Simulation summary

1. tetradymite-type Bi2Se2Te: PBE+D3(BJ) volume 29.8 Å³ per atom; vs lab value: volume 29.43 Å³/atom (diffraction)
2. zircon-type ScPO4 (I41/amd): SevenNet-l3i5+D3(BJ) (machine-learned potential) volume 10.6 Å³ per atom; vs lab value: volume 10.50 Å³/atom (diffraction)
3. B20 NiSi: AM05 volume 11.1 Å³ per atom; vs lab value: NiSi (Pnma): volume 12.09 Å³/atom (diffraction)
4. orthorhombic CaI2 (Pnnm, No. 58): PET-MAD-S 1.6 (machine-learned potential) volume 41.5 Å³ per atom